Simulation summary

- CdMnS<sub>2</sub> [P-3m1, trigonal]: PBEsol (remark: not the ground state) atomic volume 18.3 Å3/atom
- Al<sub>6</sub>As<sub>5</sub>Sb [P3m1, trigonal]: GFN1-xTB (tight binding) atomic volume 22.3 Å3/atom
- YAl2Si2 [P-3m1], at 8 GPa: SevenNet-0 (machine-learned potential) atomic volume 18.5 Å3/atom [measured: YAl2Si2 (P-3m1) at ambient pressure: volume = 20.06 Å³/atom (diffraction)]
- HfZr2TiO8 [P-4m2]: PBEsol atomic volume 10.7 Å3/atom
- In4Al2P3Sb3 [Cm]: PBE atomic volume 28.9 Å3/atom
- wurtzite gallium(III) nitride: GFN1-xTB (tight binding) atomic volume 13.0 Å3/atom [measured: volume = 11.52 Å³/atom (diffraction)]
- MgZnO<sub>2</sub> [Pmc2<sub>1</sub>, orthorhombic]: PBEsol atomic volume 11.9 Å3/atom
- aluminum diboride (AlB<sub>2</sub>) [P6/mmm, hexagonal], ε<sub>biax</sub> = -3% in the (0001) plane: PBE atomic volume 8.1 Å3/atom
- TiSnS<sub>2</sub>Se<sub>2</sub> [P3m1, trigonal], ε<sub>biax</sub> = -1% in the (0001) plane: MACE-MPA-0+D3(BJ) (machine-learned potential) atomic volume 21.9 Å3/atom
- Y<sub>2</sub>OTe<sub>2</sub> [P-6m2, hexagonal], +2% axial strain in the [0001] direction: PBE atomic volume 28.4 Å3/atom
- calcium chloride (CaCl<sub>2</sub>) [Fm-3m, cubic]: PET-OMAD-S (machine-learned potential) atomic volume 24.2 Å3/atom [measured: CaCl2 (Pnnm): volume = 28.09 Å³/atom (diffraction)]
- La2PbTiO6 [R-3], +1.2% biaxial strain in the (0001) plane: MACE-MPA-0+D3(BJ) (machine-learned potential) atomic volume 15.1 Å3/atom
- A15 Ta<sub>3</sub>Ge: LDA atomic volume 16.3 Å3/atom
- TaRu [P4/mmm], started as P4/mmm: PET-OMAD-S (machine-learned potential) atomic volume 15.5 Å3/atom [measured: volume = 15.37 Å³/atom (diffraction)]
- Al<sub>8</sub>C<sub>3</sub>Si<sub>3</sub> [C2/m, monoclinic]: PET-OMat-S (machine-learned potential) atomic volume 15.8 Å3/atom
- GaInO3 [R3c], +3% biaxial strain in the (0001) plane: WC atomic volume 11.6 Å3/atom [measured: unstrained GaInO3 (P63/mmc): volume = 11.42 Å³/atom (diffraction)]
- Cu4In3Sn [Pmm2], -1.2% uniaxial strain along [001]: PBE atomic volume 18.2 Å3/atom
- ZrMoN<sub>2</sub> [P-6m2, hexagonal]: r2SCAN atomic volume 12.8 Å3/atom
- hexagonal-diamond germanium [P6<sub>3</sub>/mmc, hexagonal]: revPBE atomic volume 24.6 Å3/atom [measured: Ge (Fd-3m): volume = 22.63 Å³/atom (diffraction)]
- B2 TiZn [Pm-3m, cubic]: LDA atomic volume 14.4 Å3/atom
- MgCdPbGeO<sub>6</sub> [R3, rhombohedral]: r2SCAN atomic volume 11.6 Å3/atom
- Fe<sub>3</sub>TeO<sub>6</sub> [R3, rhombohedral]: PBEsol atomic volume 10.8 Å3/atom
- Ge<sub>2</sub>SnTiO<sub>6</sub> [P4/mmm, tetragonal]: MACE-MPA-0 (machine-learned potential) atomic volume 12.5 Å3/atom
- TiMoSe4 [P-6m2], at 6 GPa: vdW-DF atomic volume 21.1 Å3/atom